Computed values

Task: estimate the r2SCAN result for rocksalt scandium antimonide.
Answer: bulk modulus B0 71 GPa
Measurements on it find a bulk modulus of 58 GPa.

Task: estimate the PBEsol result for cubic SrHF (strontium hydride fluoride) (space group F-43m).
Answer: mean atomic volume 16.0 Å3/atom

Q: What does PBEsol give for an ultrathin sheet of VMoSeTe3 (in-plane εxx = εyy = +1.2%)?
A: The mean nearest-neighbour (NN) spacing is 2.595 Å, the vertical distance between the top and bottom atoms is 3.615 Å, the minimum distance from V to its nearest neighbors is 2.477 Å and the longest center-to-vertex distance in the V coordination polyhedron is 2.698 Å.

Q: What does PBEsol give for trigonal Mg6S2Se3Te (space group P3m1)?
A: The elastic constant C13 is 33.80 GPa, the elastic constant C33 is 76.48 GPa, the elastic constant C44 is 12.10 GPa, the polycrystalline Poisson's ratio ν (Hill average) is 0.361, the longitudinal wave velocity of the polycrystalline aggregate is 4.705 km s⁻¹ and the transverse sound velocity vt of the polycrystalline aggregate is 2.195 km s⁻¹.

Q: What does r²SCAN+rVV10 give for Pb2InNbO6 (space group Pmm2)?
A: The electron effective mass is 0.45 mₑ.

Task: estimate the rev-vdW-DF2 result for AlB3N2P2 (space group P3m1).
Answer: formation energy from the elements -0.12 eV/atom

Q: What does r²SCAN+rVV10 give for trigonal Se (space group P3221) (+2% uniaxial strain along [0001], other dimensions held) (remark: doubtful: it relaxed to a cell whose proportions differ from the given one's by over 8%)?
A: The strain energy is 2.758 meV atom⁻¹ and the σ (uniaxial, tension positive) is 1.774 GPa.

Task: estimate the PBEsol result for rhombohedral antimony (biaxial ε∥ = -2.4%, (0001) plane).
Answer: mean atomic volume 29.2 Å3/atom
In the lab, unstrained Sb (R-3m) shows a volume of 30.20 Å³/atom (diffraction).